According to r2SCAN+D3(BJ), LiCaAs [P6̄m2, no. 187] has a me* of 0.62 mₑ.

At the MACE-MPA-0 (machine-learned potential) level, Ta4AlC2As [P-6m2] shows a shear modulus (VRH average) of 112.3 GPa, a Young's modulus (Voigt–Reuss–Hill average) of 287.8 GPa, a C11 of 377.7 GPa, a C12 of 143.5 GPa, a C13 of 155.1 GPa and a C33 of 313.2 GPa.

According to PBEsol, LaMgPtGe₂ [I4̄m2, no. 119] has an average DOS within approximately ±0.2 eV of the Fermi level of 0.250 states/eV per atom, a shear modulus (VRH average) of 57.75 GPa, a Young's modulus (Voigt–Reuss–Hill average) of 145.7 GPa, a C11 of 165.7 GPa, a C12 of 64.22 GPa and a C13 of 71.21 GPa.

At the DD-RSH-CAM level, ordered CuZn₀.₅Cd₀.₅VO₄ [C2/m, no. 12] (+4.5% biaxial strain in the (001) plane) shows a calculated E_gap of 4.00 eV.

According to r2SCAN, InGa₂As₃ [I4̄m2, no. 119] has a ⟨dNN⟩ of 2.495 Å, a cell parameter a of 4.102 Å, a lattice parameter c of 17.54 Å and a ⟨dNN⟩ (As site, 4-fold coordination) of 2.520 Å.

According to HSE06, NbAsS [Immm, no. 71] (remark: without LO-TO splitting) has a maximum zone-center phonon frequency (no LO-TO splitting) of 325 cm⁻¹.

At the rSCAN level, K₂MnCl₄Br₂ [I4/mmm, no. 139] shows a magnetic moment per atom of 0.33 Bohr magnetons per atom.

At the Stillinger-Weber (force field) level, ordered HgSe₀.₇₅Te₀.₂₅ [R3m, no. 160] (+1.2% biaxial strain in the (11-20) plane) shows a volume per atom of 29.8 Å3/atom.

At the HSE06 level, PdAg₄Sn [C2/m, no. 12] shows a volume per atom of 17.9 Å3/atom.

According to LDA, SiGeN₂O [P1, no. 1] (+1.5% biaxial strain in the (001) plane) has a calculated Eg^dir of 3.552 eV.

According to r2SCAN, AgAlSe₂ [P4₂/m, no. 84] has a volume per atom of 30.0 Å3/atom. In the lab, AgAlSe2 (I-42d) shows a volume of 23.83 Å³/atom (diffraction).

According to r2SCAN, Ag₂CdGeSe₃Te [Cm, no. 8] (+1.6% biaxial strain in the (010) plane) has a cell parameter a of 8.712 Å, a lattice constant b of 8.285 Å, a lattice parameter c of 7.567 Å, a volumetric mass density of 5.630 g/cm³, a ⟨dNN⟩ of 2.526 Å and a minimum first-shell distance around Te of 2.616 Å.